crystal; symmetry; system; theory; remark; result; lab value
Ti8Si5Ge3; Pm; +2% uniaxial strain along [010]; LAK; -; mean density of states in a window of roughly ±0.4 eV centred on EF 0.611 states/eV per atom; -
orthorhombic Pd₃Rb₂Te₄; Fddd; -; DFT (PBEsol); -; atomic volume 30 Å3/atom; -
Janus SnSSe; P3m1; -0.75% biaxial strain in the (0001) plane; LDA (VWN); -; me* 0.30 m0; -
tetragonal OsZrSr₃O₇; I4mm; -; DFT (PBEsol); -; atomic volume 14 Å3/atom; -
monoclinic Zn₃MgS₄; Cm; -; PBE+D3(BJ); -; hole eff. mass (directional harmonic avg.) 0.522 m0; -
monoclinic InSc₂Y₃N₆; P2/m; uniaxially strained by -0.75% along [100]; DFT (PBE); -; "hole eff. mass (directional harmonic avg.) 0.483 m0; strain energy per atom 0.694 meV per atom; uniaxial stress (+ tensile, − compressive) -2.142 GPa"; -
Pd2SeTe; -; sheet; HSEsol; doubtful: this k-mesh is coarse for a metal; E_vac − EF 4.9 eV; -
hexagonal MoSeTe; P6₃mc; P = 8 GPa; rev-vdW-DF2; -; lowest ω_opt(Γ) (< 0 if imaginary) 44.51 1/cm; -
trigonal GaScCu₂O₄; P-31m; -; WC; -; me* 0.58 m0; -
trigonal Zn₅CdS₃Te₃; P3m1; -; PET-OMAD-S (machine-learned potential); -; "arithmetic mean of the Voigt and Reuss shear moduli 23.26 GPa; Young's modulus (Voigt–Reuss–Hill average) 61.17 GPa; C11 85.50 GPa; C12 39.68 GPa; C13 33.64 GPa; C33 113.5 GPa"; -
tetragonal yttrium orthotantalate; P-4m2; -; DFT (PBE); -; "cell parameter a 3.589 Å; length of lattice vector c 5.438 Å; density ρ 7.914 g/cm3; avg. NN distance rNN 2.103 Å; shortest O–X distance (X in the first shell) 2.024 Å; longest O bond length in the first coordination shell 2.595 Å"; YTaO4 (phase not stated): density = 7.5 g/cm³ (Nb-activated phosphor)
rhombohedral gadolinium orthogallate; R3c; -; DFT (PBEsol); -; "hole eff. mass (directional harmonic avg.) 1.971 m0; maximum site-projected spin moment 6.787 μ_B"; -
Cd5S3Se2; Cm; -3% biaxial strain in the (001) plane; r2SCAN meta-GGA; -; hole eff. mass (directional harmonic avg.) 0.306 m0; -
In4P2NSb; R3m; -; r2SCAN meta-GGA; -; atomic volume 25 Å3/atom; -
Sb₂Se₂Te; -; 2D form; HSE06@PBE; -; ionization potential (IP) 5.7 eV; -
orthorhombic tungstia; Cmcm; -; r2SCAN meta-GGA; -; atomic volume 14 Å3/atom; WO3 (P21/c): volume = 13.24 Å³/atom (diffraction)
orthorhombic AlInSbAs; Pmm2; -; r2SCAN meta-GGA; -; lowest ω_opt(Γ) (< 0 if imaginary) 63.18 1/cm; -
monoclinic Sn₂Ge₂SSe₂Te; Pm; -; HSE06@PBE; -; theoretical energy gap 0.6 eV; -
magnesium monoxide; -; uniaxially strained by -1.6% along [111]; PET-OMat-S (machine-learned potential); -; "strain energy per atom 2.464 meV per atom; uniaxial stress (+ tensile, − compressive) -5.127 GPa"; -
ZrTiSn2S8; P2/m; +0.8% biaxial strain in the (001) plane; PBE+D3(BJ); -; atomic volume 22 Å3/atom; -
tetragonal SnAlPr; I4₁md; (001) plane strained biaxially by +3%; DFT (PBE); -; magnetic moment per atom 0.8 μB per atom; -
orthorhombic GaB₅N₄P₂; Amm2; P = 1.5 GPa; PBE+D3(BJ); -; "longest P bond length in the first coordination shell 1.794 Å; (V − V0)/V0 -4.023 %"; -
rhombohedral germanium(II) selenide; R3m; -; MACE-MPA-0 (machine-learned potential); -; atomic volume 24 Å3/atom; GeSe (Pnma): volume = 22.57 Å³/atom (diffraction)
NiAs-type RhBi; P6₃/mmc; -; DFT (PBEsol); -; "mean density of states in a window of roughly ±0.2 eV centred on EF 0.646 states/eV per atom; mean magnitude of the group velocity on the Fermi surface 6.053 10⁵ m/s"; -
trigonal In₂AsSb; P3m1; -; r2SCANh; doubtful: the k-mesh, or the interpolation on it, may be too coarse; theoretical direct gap Eg,dir 0.224 eV; InAs0.50Sb0.50 (alloy, zinc blende, F-43m): band gap = 0.11 eV (film, 5 K, magneto-infrared transmission)
cotunnite-type titanium(IV) oxide; -; -; r2SCAN meta-GGA; -; static εr 40; TiO2 (rutile, P42/mnm): static permittivity = 173 (single crystal, along the principal crystal axis)
tetragonal BNT; P4mm; -; GW (G0W0@PBE); -; theoretical direct gap Eg,dir 4.179 eV; Bi0.5Na0.5TiO3 (rhombohedral perovskite, R3c): band gap = 3.07 eV (powder, UV-vis absorption)
titanium(III) nitride; -; (001) plane strained biaxially by -1.5%; AM05; without LO-TO splitting; maximum zone-center phonon frequency (no LO-TO splitting) 581 1/cm; -
Al8As7Sb; Pm; +2% biaxial strain in the (001) plane; DFT (PBEsol); -; "longest Sb bond length in the first coordination shell 2.653 Å; relative change in the (001) interplanar spacing -1.682 %"; -
GaAlO3; R3; +2% biaxial strain in the (0001) plane; PBE+D3; -; me* 0.31 m0; -
tetragonal SnCdO₂; P4mm; P = 2 GPa; PBE+D3(BJ); -; "cell parameter a 3.905 Å; length of lattice vector c 4.173 Å; density ρ 6.868 g/cm3; avg. NN distance rNN 2.195 Å; shortest O–X distance (X in the first shell) 2.183 Å; longest O bond length in the first coordination shell 2.231 Å"; -
monoclinic Ru₃Mo₃P₂; Pm; -; PET-MAD-S 1.6 (machine-learned potential); -; lowest ω_opt(Γ) (< 0 if imaginary) 93.49 1/cm; -